Computed values

VWSi in P-62m | GGA-PBEsol | mean atomic volume 13.9 A^3/atom
SiC3 in P-4m2 | revPBE | mean atomic volume 8.1 A^3/atom
InGa2B2P5 in I-4m2 | GGA-PBEsol | mean atomic volume 17.2 A^3/atom
RbGaS2 in C2/c | r²SCAN | mean atomic volume 28.8 A^3/atom
Ba2ZnO3 in C2/c | rigid-ion Morse (force field) | mean atomic volume 17.5 A^3/atom [lab value: volume 17.36 Å³/atom (diffraction)]
Ga3PAs2 in Cm | DFT-LDA | mean atomic volume 21.6 A^3/atom
La2YScO6 in Cm | r²SCAN | mean atomic volume 14.6 A^3/atom
Ti2CrN3 in Immm | MACE-MPA-0 (machine-learned potential) | mean atomic volume 9.1 A^3/atom
Cd5SeTe4 in Cm | Stillinger-Weber (force field) | mean atomic volume 32.7 A^3/atom
Co3Se4 in C2/m | PET-OMat-S (machine-learned potential) | mean atomic volume 16.1 A^3/atom [lab value: volume 16.29 Å³/atom (diffraction)]
In2AlGaP3As in Cm | GFN1-xTB (tight binding) | mean atomic volume 23.9 A^3/atom
Mg2SnSiN4 in I-4 | PET-MAD-S 1.6 (machine-learned potential) | mean atomic volume 12.2 A^3/atom